TlCu2BiCl6 (R-3) by SevenNet-0 (machine-learned potential) => C44 4.35 GPa, ν_H 0.418, polycrystalline longitudinal sound velocity 2.456 km/s, polycrystalline shear wave velocity 0.919 km/s, Debye temperature derived from elastic moduli 99.60 K
scheelite-type ScVO4 (I4_1/a), (001) biaxial strain, ε = +0.5% by r2SCAN => volume 10.5 A^3/atom [measured: unstrained ScVO4 (I41/amd): volume 11.79 Å³/atom (296 K, diffraction)]
FeAl (Pm-3m), +0.8% biaxial strain in the (111) plane by PBEsol => density of electronic states g(E) within roughly 0.2 eV on either side of the Fermi level 1.112 states/eV per atom, average Fermi velocity 3.113 10⁵ m/s, near-E_F spin polarization -74.10 %, maximum atom-resolved spin moment 0.735 μ_B, strain energy per atom 2.009 meV/atom, half-trace of the in-plane stress tensor (compression negative) 3.401 GPa [measured: unstrained FeAl (Pm-3m): ordered moment 0 μB (for Fe)]
MgAgInSe2S (P1), P1 site ordering, fraction of unlike pairs = 50% by MACE-MPA-0 (machine-learned potential) => energy relative to the Cm ordering -9.961 meV/atom